Compound & Symmetry & Case & Method & Remark & Result & experiment \\
\hline
CuSe & P4/nmm & - & revPBE & - & density of states within about 0.2 eV of the Fermi level 0.683 states/eV per atom; mean Fermi velocity 4.422 10⁵ m/s & - \\
HfSeTe & P3m1 & - & PBE+D3(BJ) & - & density of states within about 0.2 eV of the Fermi level 0.218 states/eV per atom; mean Fermi velocity 4.199 10⁵ m/s & - \\
FeMnPdNi & Pmmm & - & PET-OMat-S (machine-learned potential) & - & volume 13.0 Å³/atom & - \\
CsGeBr$_{3}$ & Pm$\bar{3}$m & at the lattice parameters of CsSnBr$_{3}$ & LDA & - & hole mass (harmonic mean over directions) 0.092 m_e & - \\
spinel MnIn$_{2}$O$_{4}$ & - & (001)-plane biaxial strain: +1.5% & PBE & without LO-TO splitting & highest zone-center phonon 516 cm-1 & - \\
SrNi$_{2}$Ag$_{3}$ & P6/mmm & - & MACE-MPA-0 (machine-learned potential) & - & shear modulus (Hill average) 29.93 GPa; Young's modulus (Hill average) 78.11 GPa; elastic constant C11 95.46 GPa; elastic constant C12 46.73 GPa; elastic constant C13 49.12 GPa; elastic constant C33 124.6 GPa & - \\
GaAsP$_{2}$ & - & 2D form, uniaxially strained by +0.75% along a shortest lattice vector & HSE06@PBE & doubtful & ionization potential 6.08 eV & - \\
Mn$_{2}$PBr & Cm & +2% strain along the [100] axis, no transverse cell relaxation & HSEsol & - & largest spin moment on one atom 4.188 μB & - \\
HfO$_{2}$ & I4/m & - & PET-OMat-S (machine-learned potential) & - & volume 14.6 Å³/atom & HfO2 (P21/c): volume 11.53 Å³/atom (diffraction) \\
ordered SnS$_{0.5}$Se$_{0.5}$ & R$\bar{3}$m & - & LDA & - & lowest optical phonon at the zone centre (negative if imaginary) -28.08 cm⁻¹ & - \\
GeSiN2 & Ima2 & at 2.5 GPa & revPBE+D3(BJ) & - & volume 11.0 Å³/atom & - \\
zinc-blende BP & F-43m & - & PBE+D3(BJ) & - & Poisson's ratio (Hill average) 0.127; Vickers hardness (empirical estimate) 25.55 GPa; longitudinal speed of sound in a polycrystal 11.42 km/s; transverse speed of sound in a polycrystal 7.467 km/s; elastic Debye temperature 1081 K & Poisson's ratio 0.19, Knoop hardness 3600 kgf/mm², Debye temperature 1025 K (zincblende) \\
Ag2AuSn & F-43m & - & r2SCAN & - & volume 19.1 Å³/atom & - \\
SiO$_{2}$ & P6$_{2}$22 & - & SevenNet-0 (machine-learned potential) & - & energy relative to the C2/c structure 1.87 meV/atom & - \\
ordered Cd$_{0.8}$Hg$_{0.2}$Te & R3m & - & LDA (VWN) & doubtful: the gap is so narrow that the bands may be crossed or inverted & calculated band gap 0.06 eV & Cd0.8Hg0.2Te (alloy, F-43m): band gap 1.05 eV (300 K, optical transmission) \\
BaHfZn$_{2}$ & P4/mmm & - & r2SCAN & - & lowest optical phonon at the zone centre (negative if imaginary) 63.60 cm⁻¹ & - \\
ordered CdS$_{0.6}$Se$_{0.4}$ & R3m & (0001)-plane biaxial strain: +3% & PET-MAD-S 1.6 (machine-learned potential) & - & volume 27.6 Å³/atom & - \\
rhombohedral Al$_{4}$C$_{3}$ & - & (0001)-plane biaxial strain: +1.5% & PBE & - & volume 12.0 Å³/atom & unstrained Al4C3 (R-3m): volume 11.42 Å³/atom (diffraction) \\
Zn$_{2}$ZrTiO$_{6}$ & R3 & - & LAK & - & calculated band gap 3.81 eV & - \\
ordered Zr$_{0.5}$Ti$_{0.5}$Si & Pmn2$_{1}$ & (001)-plane biaxial strain: -1.2% & PET-OMat-S (machine-learned potential) & - & energy relative to the unstrained cell 4.400 meV/atom; mean in-plane stress, positive in tension -3.679 GPa & - \\
ZrTi$_{2}$N$_{3}$ & Immm & (001)-plane biaxial strain: -0.5% & PET-OMAD-S (machine-learned potential) & - & volume 10.1 Å³/atom & - \\
wurtzite GaAs & - & at the lattice parameters of AlAs & MACE-MPA-0 (machine-learned potential) & - & bulk modulus 70 GPa & unstrained GaAs (F-43m): bulk modulus 74.8 GPa (single crystal, 300 K, from single-crystal elastic constants) \\
ScLuO$_{3}$ & P3m1 & (0001)-plane biaxial strain: +1.6% & PBEsol & - & energy relative to the unstrained cell 5.513 meV/atom; mean in-plane stress, positive in tension 4.874 GPa & - \\
Na2MnCl4 & Pbam & - & PBE & - & hole mass (harmonic mean over directions) 2.761 m_e; largest spin moment on one atom 4.465 μB & - \\